Simulation summary

Calculations on an isolated sheet of V3GeSe8 (strained +1.2% along both in-plane axes) with LDA (remark: doubtful) yield a density of states within about 0.2 eV of the Fermi level of 0.505 states/eV per atom.
With PBE, we obtain for Si3C2 (space group Cm) a volume of 12.0 Å³ per atom.
Calculations on AgInO (space group P4/mmm) with PBE yield a volume of 18.1 Å³ per atom.
With GLLB-SC, we obtain for an isolated sheet of TiHf2S6 (strained -0.5% along both in-plane axes) a calculated smallest direct gap of 1.286 eV.
Calculations on Nb3Ga (space group Pm-3m) with PBEsol yield a density of 8.656 g/cm³, a mean distance to the nearest neighbour of 2.870 Å, a lattice constant a of 4.058 Å and a mean distance from the Ga site to its 12 nearest neighbours of 2.870 Å.
Calculations on Rb2CaH4 (space group I4/mmm) (-3% biaxial strain in the (110) plane) with PBEsol yield a lowest optical phonon at the zone centre (negative if imaginary) of 55.76 cm⁻¹.
Calculations on ordered Mg0.5Zn0.5O (space group P3m1) with MACE-MPA-0 (machine-learned potential) yield a volume of 12.3 Å³ per atom.
With revPBE, we obtain for bcc Ag (remark: doubtful) a density of states within about 0.2 eV of the Fermi level of 0.284 states/eV per atom.
With PBE, we obtain for Cr (space group Im-3m) a bulk modulus of 266 GPa. As measured, it has a bulk modulus of 160 GPa (298 K).
Calculations on ordered Sn0.3Ge0.1Si0.6 (space group R3m) with PBE yield a formation energy of 0.15 eV per atom.
Calculations on Bi6YNa (space group P4/mmm) with PET-OMAD-S (machine-learned potential) yield a bulk modulus of 51 GPa.
Calculations on YLaS3 (space group P3m1) with LDA yield an elastic constant C13 of 61.20 GPa, an elastic constant C33 of 71.12 GPa, an elastic constant C44 of 46.77 GPa, a Poisson's ratio (Hill average) of 0.372, a longitudinal speed of sound in a polycrystal of 4.671 km/s and a transverse speed of sound in a polycrystal of 2.112 km/s.
With LDA, we obtain for Sc2YTiO6 (space group R32) (remark: doubtful: it includes the strain energy of another functional's geometry) a formation energy of -3.48 eV per atom.
With PBE+D3(BJ), we obtain for ScCuAsCl (space group R3m) (fixed CuAlAsCl cell) a mean distance to the nearest neighbour of 2.508 Å and a mean distance from the Sc site to its 6 nearest neighbours of 2.594 Å.
With LDA, we obtain for ordered Ga0.75Al0.25P (space group P3m1) a volume of 20.1 Å³ per atom.
With PET-OMat-S (machine-learned potential), we obtain for ordered Ga0.5Al0.5Bi (space group P3m1) a lowest optical phonon at the zone centre (negative if imaginary) of 29.20 cm⁻¹.
Calculations on PtNi3Si4 (space group Pmc21) (-3% biaxial strain in the (001) plane) with PBE (remark: doubtful) yield an energy relative to the unstrained cell of 21.19 meV/atom.
Calculations on MgAl2ZrO6 (space group R32) with LDA yield a mean electron effective mass of 0.65 electron masses.
Calculations on W3Nb2Ta (space group Pm) with r2SCAN yield a lattice constant a of 3.223 Å, a lattice constant b of 4.571 Å, a lattice constant c of 7.045 Å, a density of 15.09 g/cm³ and a mean distance to the nearest neighbour of 2.753 Å.
With PET-OMat-S+D3(BJ) (machine-learned potential), we obtain for ordered In0.25Ga0.75Te (space group P3m1) (fixed InGa3Se4 cell) a lowest optical phonon at the zone centre (negative if imaginary) of 21.93 cm⁻¹.
With PBEsol, we obtain for In3NSb2 (space group P3m1) a density of 6.046 g/cm³, a mean distance to the nearest neighbour of 2.495 Å, a lattice constant a of 4.207 Å, a lattice constant c of 10.79 Å and a mean distance from the N site to its 4 nearest neighbours of 2.386 Å.
Calculations on WZ InP with PBE yield a volume of 26.4 Å³ per atom. Experiment gives InP (F-43m) a volume of 25.41 Å³/atom (diffraction).
With rev-vdW-DF2, we obtain for VIn2PO8 (space group Amm2) ((001) biaxial strain, ε = +1.2%) a mean electron effective mass of 0.51 electron masses.
Calculations on Co5PtFeMn (space group Pmmm) (-2.4% [001] uniaxial strain) with PBEsol yield a longest distance from Co to its first shell of neighbours of 2.633 Å and a mean transverse strain of 0.491 %.